DFT results

CoMn3 [Pm-3m] was studied in DFT-PBEsol (remark: doubtful), where its heat of formation equals 0.0 eV per atom.
Within DFT-HSE06, WLiCsO4 [I-4] is found to have a heat of formation of -2.3 eV per atom.
Sn4Ga2Co2SrBa [Amm2] was studied in DFT-PBEsol, where its heat of formation equals -0.4 eV per atom.
CuRuNb2 [Fm-3m] was studied in DFT-HSE06, where its heat of formation equals 0.0 eV per atom.
Al3B2P4Sb [R3m] was studied in MACE-MPA-0 (machine-learned potential), where its heat of formation equals -0.1 eV per atom.
Within DFT-PBEsol, Bi2Mg2RbCs [P4mm] is found to have a heat of formation of -0.5 eV per atom.
Within RPA@r2SCAN, tetragonal GeS2 [I-42d] is found to have a heat of formation of -0.5 eV per atom. Experiment gives GeS2 (P21/c) a formation enthalpy of -125 kJ/mol (at 298 K, by fluorine bomb calorimetry).
Within r2SCAN+D3(BJ)-ATM+SOC, Ti4IrAu [P4/mmm] is found to have a heat of formation of -0.6 eV per atom.
Within BEEF-vdW, CdSnTe2 [R-3m] is found to have a heat of formation of -0.3 eV per atom.
Within PET-OMat-S (machine-learned potential), CsYS2 [R-3m] is found to have a heat of formation of -1.9 eV per atom.
TiGa2CaO6 [R3] was studied in vdW-DF-cx (remark: doubtful: it includes the strain energy of another functional's geometry), where its heat of formation equals -2.6 eV per atom.
Within DFT-r2SCAN, Al6Cu2Nb3Ti [R3m] is found to have a heat of formation of -0.5 eV per atom.
Within DFT-PBEsol, WYN3 [R3c] is found to have a heat of formation of -1.1 eV per atom.
MgTaIr2 [I4/mmm] was studied in DFT-PBEsol, where its heat of formation equals -0.6 eV per atom.
LiAgIn2SeS3 [P1] was studied in DFT-PBEsol, where its heat of formation equals -0.7 eV per atom.
Within DFT (LDA), BeHg2SSe2 [P3m1] (remark: doubtful: it includes the strain energy of another functional's geometry) is found to have a heat of formation of -0.3 eV per atom.
Within DFT-r2SCAN, AlZrSc2N [P4/mmm] is found to have a heat of formation of -1.1 eV per atom.
Within PET-MAD-S 1.6 (machine-learned potential), CdScCsF6 [P312] is found to have a heat of formation of -3.4 eV per atom.
Sn2HfO6 [P-31m] was studied in DFT-PBEsol, where its heat of formation equals -2.3 eV per atom.
CaGeO [P4/nmm] was studied in SCAN, where its heat of formation equals -1.9 eV per atom.
SnHfTe4 [C2/m] was studied in rVV10, where its heat of formation equals -0.4 eV per atom.
Within MS2, ZnSr2Ba [P4mm] (remark: doubtful: it includes the strain energy of another functional's geometry) is found to have a heat of formation of 0.0 eV per atom.
Al3Ga2Ti [P-4m2] was studied in DFT-PBEsol, where its heat of formation equals -0.2 eV per atom.
Within DFT-PBEsol, Ga2Si [C2/m] is found to have a heat of formation of 0.2 eV per atom.
YHfB4 [Pmmm] was studied in DFT-r2SCAN, where its heat of formation equals -0.8 eV per atom.
Within DFT-HSE06, Cd3S2Se [P63mc] (remark: doubtful: it includes the strain energy of another functional's geometry) is found to have a heat of formation of -0.8 eV per atom.
Within DFT-PBEsol, Al3Ge [Fm-3m] is found to have a heat of formation of 0.1 eV per atom.
Within DFT-r2SCAN, GaCu2 [P-3m1] is found to have a heat of formation of -0.1 eV per atom.
Au3Rh2IrFe6 [C2/m] was studied in MS-B86bl (remark: doubtful: it includes the strain energy of another functional's geometry), where its heat of formation equals 0.0 eV per atom.
SnZnRb2Te4 [I-42m] was studied in DFT-r2SCAN, where its heat of formation equals -0.8 eV per atom.
Within DFT (LDA), IrSrLiH6 [F-43m] is found to have a heat of formation of -0.8 eV per atom.
Ti2S4Br3Cl [P1] was studied in DFT (LDA), where its heat of formation equals -1.4 eV per atom.